First-principles data

HSE12s gives P2PbSi (I-42d) (constrained to the CdSiP2 lattice) a calculated bandgap energy of 0.00 eV.
Experimentally, CdLi2S4Si (orthorhombic, Pmn21) has a band gap of 3.76 eV. LC-ωPBE predicts that CdLi2S4Si (I-42m) has a calculated bandgap energy of 9.04 eV.
PBEsol+DMFT gives Mo2S2Se4Sn (P3m1) a calculated bandgap energy of 0.00 eV.
r2SCAN gives BaHfSe3 (I4/mcm) a calculated bandgap energy of 1.26 eV.
HSE06 predicts that AgAu4Ba2Sb3 (P-4m2) has a calculated bandgap energy of 0.00 eV.
Measurements on unstrained As2Te3 (alpha, monoclinic, C2/m) find a band gap of 0.46 eV. HSE06+D3(BJ) predicts that alpha-arsenic(III) telluride (+3% [001] uniaxial strain) has a calculated bandgap energy of 0.76 eV.
r2SCAN gives CoAlY (Pnma) a calculated bandgap energy of 0.00 eV.
r2SCAN gives AsCNb3 (Cmcm) (constrained to the V3CAs lattice) a calculated bandgap energy of 0.00 eV.
HSE06 gives Bi2CaSr2 (Cmc2_1) ((001)-plane biaxial strain: +2%) a calculated bandgap energy of 0.43 eV.
LDA gives CrS2 (chromium disulfide) (Pa-3) a calculated bandgap energy of 0.00 eV.
WC predicts that AsCuSSi (R3m) has a calculated bandgap energy of 0.15 eV.
HSE06 predicts that CuPdNi2Al2 (Amm2) has a calculated bandgap energy of 0.00 eV.
HSE06 predicts that CoPd2 (Cmcm) (FM configuration) has a calculated bandgap energy of 0.00 eV.
HSEsol predicts that VTe2 (vanadium(IV) telluride) (P-6m2) has a calculated bandgap energy of 0.50 eV.
HSE06+D3(BJ) gives C14H8Se2 (P2_1/c) (constrained to the C14H8S2 lattice) a calculated bandgap energy of 3.03 eV.
Experimentally, SrCuSeF (P4/nmm) has an optical gap of 2.8 eV (at an unstated temperature, by optical transmission, on a film). HSEsol gives SrCuSeF (P4/nmm) a calculated bandgap energy of 2.54 eV.
Measurements on AgGaS2 (I-42d) find a band gap of 2.73 eV (direct). vdW-DF-cx predicts that AgGaS2 (AGS) (P-4m2) has a calculated bandgap energy of 0.67 eV.
RS-DDH predicts that CaO6RaSbSc (F-43m) has a calculated bandgap energy of 5.90 eV.
DD-PBE0 predicts that Bi2OSr5Te (P4/mmm) (P = 4.5 GPa) has a calculated bandgap energy of 1.01 eV.
DD-r2SCANH gives CaO8SrY4 (F-43m) a calculated bandgap energy of 6.71 eV.
PBEsol+SOC gives Ir3V2Zn (P4/mmm) (P = 1.5 GPa) a calculated bandgap energy of 0.00 eV.
HSE06 predicts that In4NAs2Sb (R3m) (-1% uniaxial strain along [0001]) has a calculated bandgap energy of 0.00 eV.
HSE06 gives NaMgScI6 (P312) a calculated bandgap energy of 3.40 eV.
HSE06 gives Cl2Po (P4/mmm) (Pmmm initial structure) a calculated bandgap energy of 0.00 eV.